At the PBE+D3(BJ) level, Ga2PSb (100) (Pmn21, no. 31) (8.3 Å film) shows an electron affinity χ of 3.8 eV.

According to PBE+D3(BJ), a free-standing 2D crystal of BiSbTe3 (R3m, no. 160) (2 layers) (remark: doubtful) has a valence band maximum below the vacuum level of 4.8 eV.

According to PBE, a neutral Al vacancy (V_Al) (13-fold site) in CoAl3 (P4/mmm, no. 123) (32-atom cell, Co-rich) has a defect formation energy of 1.6 eV.

According to MACE-MPA-0 (machine-learned potential), BaSrAl7Ga (Cm, no. 8) has an aggregate shear-wave velocity VS of 2.861 km/s and a Debye temperature ΘD from the average sound velocity of 334.7 K.

At the r2SCAN+rVV10 level, the (110) surface of Heusler MnCo2Sb (Fm-3m) (4.2 Å film) shows a magnetic moment of 1.7 Bohr magnetons per atom.

According to HSE06@PBE, YAlO3 (R-3c) has a calculated band-gap energy of 7.0 eV.

At the PBE level, the (11-20) surface of Cd2ZnS2Se (P3m1) (8.3 Å film) shows a nearest-neighbor distance averaged over all atoms of 2.438 Å, a film thickness (nucleus to nucleus) of 7.000 Å and a minimum nearest-neighbour distance of 2.312 Å.

According to LDA, a P dopant on a Se site (P_Se) in Tl3VSe4 (I-43m, no. 217) (1 in 16) (remark: doubtful: it includes the strain energy of another functional's geometry) has a substitutional energy of 2.2 eV.

At the SevenNet-0 (machine-learned potential) level, HfZrTiN3 (010) (Imm2, no. 44) (9.0 Å film) shows an E_surf of 1.2 J/m^2.

At the PET-MAD-S 1.6 (machine-learned potential) level, HfTaMoNb2C5 (Imm2, no. 44) shows a cell volume per atom of 11 Å³/atom.

At the MACE-MPA-0 (machine-learned potential) level, FePt2Ni (110) (P4/mmm, no. 123) (5.8 Å film) shows an E_surf of 2.1 J/m^2.

According to PBEsol, a neutral H interstitial defect (H_i) in CdZnSSe (P3m1, no. 156) (36-atom cell) has a max. displacement of host atoms of 1.239 Å.

At the LDA level, AgCu2 (10-10) (P-3m1, no. 164) (9.3 Å film) shows a work function Φ of 4.9 eV.

At the r2SCAN level, Ga2AlAs3 (100) (Imm2, no. 44) (6.0 Å film) shows an E_surf of 0.8 J/m^2.

According to PBE, TaVN2 (P-6m2) has a bulk modulus K of 324 GPa.

At the r2SCAN level, LuThAl6 (11-20) (P-6m2, no. 187) (6.3 Å film) shows an E_surf of 1.4 J/m^2.

According to PBE, Pt2GeSi (Pmc21, no. 26) has a heat of formation of -0.5 eV per atom.

At the PBEsol level, zinc-blende gallium(III) antimonide (110) (10.8 Å film) shows an E_surf of 0.6 J/m^2.

At the PBE level, an Au dopant on a Zn site (Au_Zn) in Mg2ZnS3 (Immm, no. 71) (1 in 5) shows a lattice constant a of 3.683 Å, a b lattice parameter of 5.267 Å, a c of 11.03 Å, a mean dopant–neighbour distance over the 6 closest atoms of 2.679 Å and a change in average atomic volume of 2.167 %.

At the rev-vdW-DF2 level, a sheet of Ge2SSe (P21/m) (2 layers) (remark: doubtful) shows a cleavage energy Ecl of 0.5 J/m^2.

At the LDA level, a free-standing 2D crystal of HgPBr (Cm, no. 8) (3 layers) (remark: doubtful) shows a valence band maximum below the vacuum level of 3.7 eV.

According to PBE+D3(BJ), stibioclaudetite (SbAsO3) (remark: doubtful) has a b lattice parameter of 12.95 Å. As measured, it has a = 4.58, b = 13.16 Å (X-ray diffraction, on the paper's own axes).

At the HSE06 level, a free-standing 2D crystal of CrIBr2 shows a valence band maximum below the vacuum level of 7.0 eV.

At the r2SCAN level, P substituting for C (next to 3 Hf and 3 Zr) in Hf2ZrC3 (P-3m1) (1 in 12) shows a D(E) averaged from about 0.4 eV below to about 0.4 eV above EF of 0.145 states/eV per atom.